{"compound": "Ca3Al3Sn2VO14", "space_group": "P321", "method": "optPBE-vdW", "atomic volume [Å^3/atom]": 12.8}
{"compound": "IrAu5", "space_group": "Cmmm", "method": "SevenNet-0 (machine-learned potential)", "atomic volume [Å^3/atom]": 17.4}
{"compound": "MgZn6S6Se", "space_group": "R3m, #160", "system": "at 1 GPa", "method": "PBEsol", "atomic volume [Å^3/atom]": 19.9}
{"compound": "In4HgSe3", "space_group": "P2/c", "method": "PET-MAD-S 1.6 (machine-learned potential)", "atomic volume [Å^3/atom]": 25.8}
{"compound": "PtCo3Ni", "space_group": "R3m, #160", "system": "-1.5% uniaxial strain parallel to [010]", "method": "PET-OMat-S (machine-learned potential)", "atomic volume [Å^3/atom]": 12.0}
{"compound": "C15H26O3S", "space_group": "P1, #1", "system": "at 1 GPa", "expt.": "C15H26O3S (P1) at ambient pressure: volume = 8.56 Å³/atom (293 K, diffraction)", "method": "MACE-MPA-0+D3(BJ) (machine-learned potential)", "atomic volume [Å^3/atom]": 8.7}
{"compound": "Ti6Bi2O", "space_group": "C2/m, #12", "method": "r²SCAN", "atomic volume [Å^3/atom]": 17.3}
{"compound": "HfZrTiSe6", "space_group": "P312, #149", "method": "rev-vdW-DF2", "atomic volume [Å^3/atom]": 23.8}
{"compound": "SrCa2PbTe4", "space_group": "P2/m, #10", "method": "r²SCAN", "atomic volume [Å^3/atom]": 34.6}
{"compound": "Cu3AlS4", "space_group": "I-42m, #121", "method": "PBEsol", "atomic volume [Å^3/atom]": 17.5}
{"compound": "PbHg3SSe3", "space_group": "P3m1, #156", "system": "(0001) plane strained biaxially by -1.5%", "method": "HSE06", "atomic volume [Å^3/atom]": 30.4}
{"compound": "K3BiAs6Se12", "space_group": "P-3", "method": "r²SCAN", "atomic volume [Å^3/atom]": 30.0}